Computed values

| Crystal | Symmetry | System | lab value | Functional | Remark | Result |
|---|---|---|---|---|---|---|
| ordered Sn₀.₃₇₅Ge₀.₆₂₅Se | P1 | - | - | rev-vdW-DF2 | - | hole effective mass (harmonic mean over directions) 0.398 m₀; total energy with respect to the Cm configuration with 75% unlike-atom pairs -0.214 meV per atom |
| CdSn3S3Te | R3m | - | - | N12 | - | hole effective mass (harmonic mean over directions) 1.034 m₀ |
| Sc₃ZrAu₂ | P4/mmm | - | - | r2SCAN meta-GGA | - | density of states within about 0.2 eV of the Fermi energy 0.791 states/eV per atom |
| Hf₇Mo | I4/mmm | - | - | vdW-DF-C09 | - | density of states within about 0.2 eV of the Fermi energy 1.474 states/eV per atom |
| RbMgBiCl₆ | P312 | - | - | PBEsol+D3(BJ) | doubtful: it relaxed to a cell whose proportions differ from the given one's by over 8% | volume per atom 29.9 A^3/atom |
| MnCu₅As | P4/mmm | at 5 GPa | - | GGA-PBEsol | - | net magnetization 0.56 μ_B/atom |
| SiO2 | I-42d | at 6 GPa | SiO2 (P42/mnm) at ambient pressure: optical gap 8.75 eV (single crystal, 290 K, optical absorption threshold) | HSE06 hybrid DFT | - | computed min. direct gap 8.416 eV |
| Ni5GaSe2 | I4/mmm | -3% biaxial strain in the (001) plane | - | r2SCAN+rVV10 | - | volume per atom 14.0 A^3/atom |
| CaCu₄As₂ | R3̄m | - | - | GGA-PBEsol | - | density of states within about 0.2 eV of the Fermi energy 0.215 states/eV per atom |
| Ba2Si3O8 | P21 | +1.5% biaxial strain in the (001) plane | - | r2SCAN meta-GGA | without LO-TO splitting | ω_max(Γ) 1159 cm-1 |
| Mn₂Co₄SiGe | P4/mmm | +2% biaxial strain in the (001) plane | - | MVS | - | density of states within about 0.2 eV of the Fermi energy 0.501 states/eV per atom; DOS spin polarization near EF -3.00 %; maximum atom-resolved spin moment 3.344 μ_B |
| calcium selenite (CaSeO₃) | P2₁/c | -1.5% biaxial strain in the (010) plane | - | r2SCAN meta-GGA | - | hole effective mass (harmonic mean over directions) 3.747 m₀; strain-induced change in total energy 3.162 meV per atom; mean in-plane normal stress in the tension-positive convention -2.090 GPa |
| Sc4GeTe3 | Pm-3m | +2% biaxial strain in the (001) plane | - | r2SCAN meta-GGA | - | theoretical density 5.227 g/cm^3; average nearest-neighbour interatomic distance 2.882 Å; shortest Ge–neighbor distance in the first coordination shell 2.882 Å; maximum first-shell Ge–neighbour separation r_max 2.958 Å; relative change in the (001) interplanar spacing -0.627 % |
| chalcopyrite copper indium telluride | - | +2% biaxial strain in the (001) plane, other dimensions held | unstrained CuInTe2 (I-42d): band gap 1.0 eV | r2SCAN0 | - | computed min. direct gap 1.709 eV |
| MnCr3Pt12 | Im-3m | - | - | WC | - | net magnetization 0.77 μ_B/atom |
| Cu₆Pd₂BiSb | P6̄m2 | - | - | GGA-PBEsol | doubtful | density of states within about 0.2 eV of the Fermi energy 0.352 states/eV per atom |